Computed values

HSE06 run on Ga₂Al₄O₉ (#12) finished: calculated electronic band gap = 5.55 eV
G0W0 with spin-orbit coupling run on PbSc₂Se₄ (#62) finished: calculated electronic band gap = 2.13 eV
r²SCAN+rVV10 run on defect chalcopyrite CdIn2Te4 (I-4) finished: calculated electronic band gap = 1.34 eV; vs expt.: band gap = 1.26 eV
HSE06 run on α-quartz-type gallium arsenate (#152) finished: calculated electronic band gap = 5.41 eV
HSE06 run on orthorhombic BaCl2 (Pnma) finished: calculated electronic band gap = 6.29 eV
HSE06 run on monoclinic gallium(III) sulfide finished: calculated electronic band gap = 2.92 eV; vs expt.: band gap = 3.4 eV
HSE06+D3 run on BiAsS₃ (#62) finished: calculated electronic band gap = 1.66 eV
HSE06+D3 run on indium monoselenide (#139) finished: calculated electronic band gap = 0.10 eV; vs expt.: InSe (phase not stated): band gap = 1.23 eV (single crystal, 298 K, indirect)
G0W0 with spin-orbit coupling run on rhombohedral cadmium metastannate finished: calculated electronic band gap = 3.13 eV; vs expt.: band gap = 3.07 eV (ilmenite)
rev-vdW-DF2 run on Al₂Se₅ (#12) finished: calculated electronic band gap = 1.17 eV
r²SCAN run on TiV2C (P4/nmm) finished: calculated electronic band gap = 0.00 eV
HSE06 run on Hg₂CdSe₃ (#9) finished: calculated electronic band gap = 0.37 eV
HSE06 run on Sr₄BiNTe (#129) finished: calculated electronic band gap = 1.49 eV
HSE06 run on BaCu₂GeS₄ (#152) finished: calculated electronic band gap = 2.42 eV; vs expt.: band gap = 2.47 eV (powder)
HSE06 run on Na2ZnO2 (P21/c) finished: calculated electronic band gap = 3.12 eV
HSE06 run on Cu₂CdGeTe₃Se (#8) finished: calculated electronic band gap = 0.64 eV